First-principles data

InAl5P6 [Cm, #8], -2% uniaxial strain along [010] by revPBE -> calculated band gap 1.66 eV
Mo by DFT (PBEsol) -> elastic constant C44 105.7 GPa, Poisson's ratio (Hill average) 0.306, longitudinal speed of sound in a polycrystal 6.557 km/s, transverse speed of sound in a polycrystal 3.466 km/s, elastic Debye temperature 463.9 K; vs measured: C44 106.8 GPa (bcc, single crystal, 298 K, adiabatic), Poisson's ratio 0.31 (polycrystal, 295 K), longitudinal speed of sound 6.552 km/s (cubic, 0 K), transverse speed of sound 3.348 km/s (sample density 10.09 g/cm3), Debye temperature 450 K (bcc)
wurtzite CdSe [P63mc, #186], at 6 GPa by DFT (LDA) -> lattice constant a 4.130 Å, lattice constant c 6.774 Å, density 6.353 g/cm³, mean distance to the nearest neighbour 2.532 Å, shortest distance from Se to its first shell of neighbours 2.532 Å, longest distance from Se to its first shell of neighbours 2.534 Å; vs measured: CdSe (hexagonal, P63mc) at ambient pressure: density 5.655 g/cm³ (single crystal, 298 K); CdSe (wurtzite, P63mc) at ambient pressure: a = 4.3, c = 7.007 Å
GeSb2S2Te2, two-dimensional crystal, -1.6% biaxial strain in its plane by HSE06@PBE (remark: doubtful) -> ionization energy 6.48 eV
Y2NiAlO6 [R-3, #148] by DFT (PBEsol) -> calculated band gap 0.00 eV
Ni2HfSnO6 [R3] by PET-OMat-S (machine-learned potential) -> elastic constant C44 73.35 GPa, Poisson's ratio (Hill average) 0.302, longitudinal speed of sound in a polycrystal 5.915 km/s, transverse speed of sound in a polycrystal 3.151 km/s, elastic Debye temperature 464.1 K
PtMg2 [Fm-3m, #225] by optB88-vdW -> density of states within about 0.2 eV of the Fermi level 0.290 states/eV per atom, mean Fermi velocity 9.712 10⁵ m/s
2H-WSe2 [P63/mmc, #194], -4.5% uniaxial strain along [0001], other dimensions held by PET-OMat-S+D3(BJ) (machine-learned potential) -> energy relative to the unstrained cell 10.31 meV/atom, uniaxial stress, positive in tension -4.236 GPa
SbInSeTe2, sheet, on the lattice of SbBiSeTe2 by DFT (r2SCAN) (remark: doubtful) -> ionization energy 5.20 eV
MnGe4Se2Te3 [I4mm] by DFT (PBE) -> largest spin moment on one atom 4.236 μB
SrMgHfZrO6 [Pmm2], at 2 GPa by DFT (PBEsol) -> longest distance from Mg to its first shell of neighbours 2.076 Å, change in volume -1.419 %
Cu4AlSi [P-6m2, #187] by DFT (LDA) -> density of states within about 0.2 eV of the Fermi level 0.274 states/eV per atom
Ca2Zr2Se3Te3 [Amm2, #38] by DFT (LDA) -> density of states within about 0.2 eV of the Fermi level 0.207 states/eV per atom
BaCaHf2O6 [P4/mmm], on the lattice of BaCaTi2O6 by DFT (LDA) -> mean distance to the nearest neighbour 2.085 Å, mean distance from the Hf site to its 6 nearest neighbours 1.941 Å
In4Al2P3Sb3 [Cm, #8], -1.5% biaxial strain in the (001) plane by DFT (LDA) (remark: doubtful: the gap is so narrow that the bands may be crossed or inverted) -> calculated smallest direct gap 0.123 eV
SrSnO2 [P4mm] by DFT (PBEsol) -> volume 16.9 Å³/atom
AlVGe2 [R3m, #160], at 10 GPa by DFT (PBEsol) -> lattice constant a 3.880 Å, lattice constant c 14.97 Å, density 5.697 g/cm³, mean distance to the nearest neighbour 2.437 Å, shortest distance from V to its first shell of neighbours 2.463 Å, longest distance from V to its first shell of neighbours 2.638 Å
SnCdO2 [P4/nmm, #129] by DFT (LDA) -> volume 15.2 Å³/atom
GeSi5C5Sn [Cm, #8] by DFT (LDA) -> volume 12.3 Å³/atom
NaGaSe2 [I-42d, #122] by PBEsol+D3 (remark: doubtful: it includes the strain energy of another functional's geometry) -> energy of formation -0.86 eV/atom
TaWIr3Cu [R3m] by MACE-MPA-0 (machine-learned potential) -> lowest optical phonon at the zone centre (negative if imaginary) -80.02 cm⁻¹
BaRuO2S [P4/mmm, #123] by DFT (r2SCAN) -> density of states within about 0.2 eV of the Fermi level 0.310 states/eV per atom, spin polarisation near the Fermi level -50.63 %
CdO [Fm-3m, #225] by DFT (r2SCAN) -> volume 13.2 Å³/atom; vs measured: volume 12.95 Å³/atom (diffraction)
γ'-MoC by DFT (PBEsol) -> density of states within about 0.2 eV of the Fermi level 0.336 states/eV per atom